{"compound": "intermetallic NiAl5", "space_group": "#12", "system": "+4.5% (001) biaxial strain", "method": "WC", "calculated energy gap [eV]": 0.00}
{"compound": "In3AsSb2", "space_group": "#119", "system": "+0.75% (001) biaxial strain", "method": "DFT-PBEsol", "mean atomic volume [Å^3/atom]": 32.7}
{"compound": "gallium aluminum nitride (GaAl2N3)", "space_group": "#156", "system": "sheared by +4.5% between the [11-20] and [1-100] axes", "method": "DFT-PBE", "calculated energy gap [eV]": 2.56, "expt.": "GaAl2N3 (alloy, P63mc): band gap 4.87 eV (film, optical transmittance and reflectance)"}
{"compound": "Mo4AlC3", "space_group": "P63/mmc", "method": "DFT-PBEsol", "mean density of states in a window of roughly ±0.4 eV centred on EF [states/eV per atom]": 0.662}
{"compound": "lead germanide (PbGe7)", "space_group": "#156", "method": "DFT (LDA)", "mean density of states in a window of roughly ±0.2 eV centred on EF [states/eV per atom]": 0.130}
{"compound": "FeSi-type RuSi", "space_group": "#198", "method": "DFT (r2SCAN)", "formation energy per atom [eV atom⁻¹]": -0.65, "expt.": "RuSi (phase not stated): formation enthalpy -84.098 kJ/mol"}
{"compound": "zirconium selenide (ZrSe2)", "space_group": "#164", "system": "uniaxial strain ∥ [1-100]: +1%", "method": "DFT (LDA)", "mean atomic volume [Å^3/atom]": 24.1}
{"compound": "TaW6", "space_group": "C2/m", "system": "-2.4% biaxial strain in the (001) plane", "method": "DFT (r2SCAN)", "mean atomic volume [Å^3/atom]": 15.7}
{"compound": "Zn6S3SeTe2", "space_group": "P3m1", "method": "PET-OMat-S (machine-learned potential)", "lowest optical-branch frequency at the BZ center (negative for an imaginary mode) [cm⁻¹]": 30.28}
{"compound": "intermetallic Mo6PtAl", "space_group": "#200", "method": "r2SCAN+rVV10", "remark": "doubtful", "mean density of states in a window of roughly ±0.2 eV centred on EF [states/eV per atom]": 0.565}
{"compound": "gallium aluminum nitride (Ga2AlN3)", "space_group": "#156", "system": "+1.5% biaxial (0001) strain at constant perpendicular cell length", "method": "DFT-PBEsol", "average distance from each atom to its closest neighbor [angstrom]": 1.938, "min. Al–1NN distance [angstrom]": 1.906, "first-shell Al bond distance (max.) [angstrom]": 1.937}
{"compound": "LaFeO3", "space_group": "R-3c", "system": "started as R-3c", "method": "revPBE", "magnetic moment [μB/atom]": 0.60, "expt.": "LaFeO3 (orthorhombic perovskite, Pnma): saturation moment per atom 0.0088 μB (single crystal, in a saturating field, weak ferromagnetic moment of canted antiferromagnet, bulk)"}
{"compound": "ruthenium tantalum oxide (RuTaO4)", "space_group": "#65", "method": "MACE-MPA-0 (machine-learned potential)", "remark": "without LO-TO splitting", "highest optical phonon frequency at Γ [cm⁻¹]": 641}
{"compound": "Fe", "space_group": "#225", "method": "PET-OMat-S (machine-learned potential)", "mean atomic volume [Å^3/atom]": 10.3, "expt.": "volume 11.58 Å³/atom (diffraction)"}
{"compound": "HfTi3O8", "space_group": "Cmmm", "method": "DFT (LDA)", "mean atomic volume [Å^3/atom]": 10.6}
{"compound": "TiSiO4", "space_group": "#65", "method": "RPBE", "remark": "doubtful: it includes the strain energy of another functional's geometry", "formation energy per atom [eV atom⁻¹]": -2.48}
{"compound": "In5NP3As", "space_group": "#1", "system": "P1 ordering", "method": "PBE+D3(BJ)", "mean atomic volume [Å^3/atom]": 24.0}
{"compound": "cesium rubidium tin bromide (CsRbSnBr6)", "space_group": "#216", "system": "same cell size and shape as CsRbSnI6", "method": "optB88-vdW", "VRH Poisson's ratio": 0.124, "polycrystalline P-wave velocity [km s⁻¹]": 1.359, "polycrystalline transverse sound velocity [km s⁻¹]": 0.890, "elastic Debye temperature θD [K]": 82.55}
{"compound": "ordered Sn0.25Si0.75", "space_group": "#160", "method": "GFN1-xTB (tight binding)", "lowest optical-branch frequency at the BZ center (negative for an imaginary mode) [cm⁻¹]": 57.48}
{"compound": "hafnium vanadium oxide (HfVO4)", "space_group": "#119", "method": "DFT-PBEsol", "mass density [g/cc]": 6.560, "average distance from each atom to its closest neighbor [angstrom]": 1.955, "unit-cell parameter a [angstrom]": 3.860, "c-axis length [angstrom]": 9.969, "average distance from the V site to its 6 nearest neighbors [angstrom]": 1.950}
{"compound": "HgZnSeTe", "space_group": "Pmm2", "method": "PBE+D3(BJ)", "remark": "without LO-TO splitting", "highest optical phonon frequency at Γ [cm⁻¹]": 168}
{"compound": "antifluorite SnMg2", "space_group": "#225", "method": "DFT-PBEsol", "remark": "doubtful", "mean density of states in a window of roughly ±0.2 eV centred on EF [states/eV per atom]": 0.081}
{"compound": "intermetallic PtAgCuAl", "space_group": "#47", "method": "DFT-PBEsol", "remark": "without LO-TO splitting", "highest optical phonon frequency at Γ [cm⁻¹]": 256}
{"compound": "GaIn2Sb3N6", "space_group": "#8", "method": "DFT-PBEsol", "average distance from the Sb site to its 4 nearest neighbors [angstrom]": 2.389}